Computed values

Ba2AgCuTe2F2 (P-4m2) by HLE16 → computed minimum direct band gap 2.679 eV
brookite TiO2 (Pbca), +1.8% shear strain between [001] and [100] by HSE06 hybrid DFT → computed minimum direct band gap 3.795 eV; vs observed: unstrained TiO2 (brookite, Pbca): band gap 3.2 eV (approximate)
orthorhombic SnSe (Pnma, orthorhombic), -1.5% uniaxial strain along [001] by r²SCANh → computed minimum direct band gap 1.517 eV; vs observed: unstrained SnSe (Pnma): smallest direct gap 1.3 eV
β-PbO, +2% uniaxial strain along [010], other dimensions held by HSE06 hybrid DFT → computed minimum direct band gap 3.291 eV, median optical transition energy 6.206 eV; vs observed: unstrained PbO (P4/nmm): smallest direct gap 2.84 eV (300 K, optical absorption)
Li4Ga2Al2Se3S5 (P1) by HSE06 hybrid DFT → computed minimum direct band gap 4.152 eV
orthorhombic LaCN2F (Cmcm, orthorhombic) by HSE06 hybrid DFT → computed minimum direct band gap 3.886 eV
orthorhombic ThOF2 (Pmmn, orthorhombic) by DD-r²SCANH → computed minimum direct band gap 7.628 eV
trigonal RbAlSe2O8 (P-3m1, trigonal), at 16 GPa by HSE06 hybrid DFT → computed minimum direct band gap 5.671 eV
triclinic C20H28O4 (P-1, triclinic) by r²SCAN+D4 → computed minimum direct band gap 3.035 eV
monoclinic C4H9N7 (P21/m, monoclinic), at 8 GPa by r²SCAN+rVV10 → computed minimum direct band gap 4.546 eV
LiAgAl2Sn2Se8 (Imm2), +1.5% uniaxial strain along [001] by evGW0@PBEsol → computed minimum direct band gap 0.699 eV, median optical transition energy 5.071 eV
orthorhombic Ag2SnSSe2 (Cmc21, orthorhombic) by B3PW91 → computed minimum direct band gap 1.289 eV
orthorhombic SrPtH4 (Immm, orthorhombic), +1.12% shear strain between [001] and [100] by revTPSS → computed minimum direct band gap 1.980 eV
NaHgSe (C2/m), +2% uniaxial strain along [001] by r2SCAN meta-GGA → computed minimum direct band gap 1.697 eV
monoclinic AgCd2InSe4 (Cm, monoclinic) by B1WC → computed minimum direct band gap 0.686 eV
C3H9In (P42/n), at 4.5 GPa by HSE06+D3(BJ) → computed minimum direct band gap 5.222 eV, m_h* (harmonic average over directions) 1.210 m_0
triclinic C12H4F4Br2O2 (P-1, triclinic) by HSE06+D3(BJ) → computed minimum direct band gap 2.424 eV, m_h* (harmonic average over directions) 2.333 m_0
hexagonal NaSrSb (P63/mmc, hexagonal), -0.5% uniaxial strain along [1-100] by r2SCAN meta-GGA → computed minimum direct band gap 0.320 eV
monoclinic HfZrSeO5 (Pm, monoclinic), -1% uniaxial strain along [010] by vdW-DF-C09 → computed minimum direct band gap 0.976 eV
SiI3 (R-3) by HSE06+D3 → computed minimum direct band gap 4.033 eV
orthorhombic Sn3Mg2Se2Te3 (Immm, orthorhombic), +0.75% biaxial strain in the (001) plane by GGA-PBEsol → computed minimum direct band gap 0.452 eV
monoclinic Si2H2Cl4 (P21/c, monoclinic) by HSE06+D3(BJ) → computed minimum direct band gap 5.793 eV
triclinic C6H16O14 (P-1, triclinic), at 2 GPa by M06 → computed minimum direct band gap 7.983 eV
UCdO4 (R-3m) by revTPSS → computed minimum direct band gap 2.240 eV
monoclinic TiSn3S6Se2 (C2, monoclinic), at 1.5 GPa by HSE06 hybrid DFT → computed minimum direct band gap 0.880 eV
rhombohedral ordered Ge0.75Sn0.25Se0.25Te0.75 (R3m, rhombohedral) by optB88-vdW → computed minimum direct band gap 0.686 eV
triclinic C6H4F4Br2P2 (P-1, triclinic), at 3 GPa by RS-DDH → computed minimum direct band gap 4.715 eV
trigonal NaLiZnTe2 (P3m1, trigonal), +3% biaxial strain in the (0001) plane by HSE06 hybrid DFT → computed minimum direct band gap 1.575 eV, m_h* (harmonic average over directions) 0.435 m_0, energy relative to the unstrained structure 10.25 meV atom⁻¹, average in-plane stress (tensile positive) 1.858 GPa
trigonal NaBaLaBr6 (P3, trigonal), +0.5% biaxial strain in the (0001) plane by GGA-PBEsol → computed minimum direct band gap 3.261 eV
CsCdCoH6 (P312), at 12 GPa by HSE06 hybrid DFT → computed minimum direct band gap 4.219 eV, m_h* (harmonic average over directions) 0.660 m_0
orthorhombic Y3GaO6 (Cmc21, orthorhombic), at 5 GPa by GGA-PBEsol → computed minimum direct band gap 3.971 eV; vs observed: Y3GaO6 (Cmc21) at ambient pressure: band gap 5.49 eV (powder, UV-visible absorption)
Pb4Cd2TeSSe4 (C2) by GGA-PBEsol (remark: doubtful: the gap is so narrow that the bands may be crossed or inverted) → computed minimum direct band gap 0.410 eV